Simulation summary

## tetragonal Al8 Co1 Ni3 (P4/mmm, no. 123)
PBE results
density of states within about 0.4 eV of the Fermi level: 0.491 states/eV per atom

## tetragonal Hf1 Mn1 O6 Sr2 (I4/m, no. 87)
LDA results
remark: doubtful: it includes the strain energy of another functional's geometry
energy relative to the P4/mmm structure: -80.90 meV/atom

## tetragonal Cr3 Ga16 Lu4 (P4/mmm, no. 123)
PBE results
magnetic moment: 0.3 μB/atom

## rhombohedral Ge1 N2 Zn1 (R-3m, no. 166)
HSE06@PBE results
calculated band gap: 1.9 eV
lab value: Ge1 N2 Zn1 (Pna21): band gap = 3.2 eV (powder, diffuse reflectance at room temperature)